Calculated properties

ZrTaSe4 (P2/m, No. 10)
functional: r2SCAN+rVV10
shear modulus μ: 28 GPa
Young's modulus of elasticity: 68 GPa

K2Zn(SO4)2·6H2O Tutton salt
functional: r2SCAN+U+rVV10
shear modulus μ: 12 GPa
Young's modulus of elasticity: 32 GPa

Mo3CoB3 (Cmcm)
functional: r²SCAN
shear modulus μ: 208 GPa
Young's modulus of elasticity: 516 GPa

Ca3MgTe4 (Cmmm, No. 65)
functional: r²SCAN
shear modulus μ: 27 GPa
Young's modulus of elasticity: 66 GPa

LaZn2PN4 (I-42m, No. 121)
functional: r2SCAN+rVV10
shear modulus μ: 82 GPa
Young's modulus of elasticity: 213 GPa

Fe7Pt (Im-3m, No. 229)
functional: r²SCAN
shear modulus μ: 83 GPa
Young's modulus of elasticity: 218 GPa

NaTi4Te8 (R-3m)
functional: r2SCAN+rVV10
shear modulus μ: 15 GPa
Young's modulus of elasticity: 38 GPa

Nb2Ni3Ge (P63/mmc, No. 194)
functional: r²SCAN
shear modulus μ: 109 GPa
Young's modulus of elasticity: 280 GPa

Ti5AlSb2 (I4/mcm, No. 140)
functional: r²SCAN
shear modulus μ: 72 GPa
Young's modulus of elasticity: 182 GPa

KPF6 (Fm-3m, No. 225)
functional: r²SCAN
shear modulus μ: 6 GPa
Young's modulus of elasticity: 15 GPa

ZnBeO2 (I-42d, No. 122)
functional: r²SCAN
shear modulus μ: 89 GPa
Young's modulus of elasticity: 229 GPa

stannite Cu2MgSnS4
functional: r²SCAN
shear modulus μ: 26 GPa
Young's modulus of elasticity: 71 GPa

Ca2SiB2O7 (P-421m, No. 113)
functional: r²SCAN
shear modulus μ: 94 GPa
Young's modulus of elasticity: 235 GPa

double perovskite Ca2FeWO6
functional: r2SCAN+U
shear modulus μ: 65 GPa
Young's modulus of elasticity: 171 GPa

LiNi3AlO5 (C2/m, No. 12)
functional: r2SCAN+U
shear modulus μ: 115 GPa
Young's modulus of elasticity: 288 GPa

ZnSn2O5 (Cmcm)
functional: r²SCAN
shear modulus μ: 58 GPa
Young's modulus of elasticity: 155 GPa

CrVS3 (P21/m)
functional: r²SCAN
shear modulus μ: 45.7 GPa
Young's modulus of elasticity: 113 GPa

Co2Al5 (P63/mmc)
functional: r²SCAN
shear modulus μ: 94.8 GPa
Young's modulus of elasticity: 232 GPa

Sr3Al2O6 (R-3, No. 148)
functional: r²SCAN
shear modulus μ: 52 GPa
Young's modulus of elasticity: 134 GPa

Sb2TeSe2 (R3m)
functional: r2SCAN+rVV10
shear modulus μ: 21 GPa
Young's modulus of elasticity: 52 GPa

Al3Se (R-3m, No. 166)
functional: r²SCAN
shear modulus μ: 35 GPa
Young's modulus of elasticity: 88 GPa

Ti3GaC2 MAX phase
functional: r²SCAN
shear modulus μ: 137 GPa
Young's modulus of elasticity: 325 GPa

NaBr (P63/mmc, No. 194)
functional: r²SCAN
shear modulus μ: 4 GPa
Young's modulus of elasticity: 12 GPa
measured: NaBr (Fm-3m): shear modulus 11.6 GPa, Young's modulus 30 GPa (polycrystal, 298 K)

Sr2VO(PO4)2 (Cc, No. 9)
functional: r2SCAN+U
shear modulus μ: 57 GPa
Young's modulus of elasticity: 144 GPa

Sr2Ga3 (Cmcm, No. 63)
functional: r²SCAN
shear modulus μ: 27 GPa
Young's modulus of elasticity: 67 GPa

Ti2V3C4 (C2/m, No. 12)
functional: r²SCAN
shear modulus μ: 159 GPa
Young's modulus of elasticity: 389 GPa

RbGeBr3 (Pna21)
functional: r2SCAN+rVV10
shear modulus μ: 7 GPa
Young's modulus of elasticity: 17 GPa

Pm2O3 (Ia-3)
functional: r²SCAN
shear modulus μ: 55 GPa
Young's modulus of elasticity: 146 GPa

Pd2MnSn (Fm-3m, No. 225)
functional: r²SCAN
shear modulus μ: 35 GPa
Young's modulus of elasticity: 98 GPa

MgBeSe2 (I-42d, No. 122)
functional: r2SCAN+rVV10
shear modulus μ: 30 GPa
Young's modulus of elasticity: 77 GPa

ZnBeGe2N4 (I-4, No. 82)
functional: r²SCAN
shear modulus μ: 124 GPa
Young's modulus of elasticity: 308 GPa

Ti3TaGe2C2 (P3m1, No. 156)
functional: r²SCAN
shear modulus μ: 107 GPa
Young's modulus of elasticity: 268 GPa